DFT results

- ordered In₀.₄Al₀.₄Ga₀.₂P₀.₈As₀.₂ [Imm2, no. 44]: PET-OMAD-S (machine-learned potential) average volume per atom 22.7 Å3/atom
- Mn3Ge2 [R-3m]: DFT-r2SCAN average volume per atom 14.8 Å3/atom
- BaCuSb [P63/mmc]: DFT-PBEsol average volume per atom 28.0 Å3/atom
- anti-K2NiF4-type K₄OBr₂: MACE-MPA-0 (machine-learned potential) average volume per atom 32.2 Å3/atom [experiment: volume 31.25 Å³/atom (diffraction)]
- Y₃PSb₂ [Fmmm, no. 69]: DFT-PBEsol average volume per atom 26.4 Å3/atom
- ZnIn₂S₄ [P-42m, no. 111]: DFT (LDA) average volume per atom 22.4 Å3/atom [experiment: ZnIn2S4 (R3m): volume 22.65 Å³/atom (diffraction)]
- HfZr₂SeSTe₄ [Cm, no. 8]: optPBE-vdW average volume per atom 30.0 Å3/atom
- Ta3W3SiGe2 [P-6]: DFT-PBEsol average volume per atom 15.6 Å3/atom
- ordered Ba₀.₅Ca₀.₅Zn₂O₃ [C2/m, no. 12]: DFT-HSE06 average volume per atom 12.6 Å3/atom
- CdBiAsO₅ [P-1, no. 2]: MACE-MPA-0 (machine-learned potential) average volume per atom 15.4 Å3/atom
- Ta₂WMn [Fm-3m, no. 225]: PET-OMat-S (machine-learned potential) average volume per atom 15.8 Å3/atom
- SbH₄I [P4/nmm, no. 129]: r2SCAN+D3(BJ) average volume per atom 17.3 Å3/atom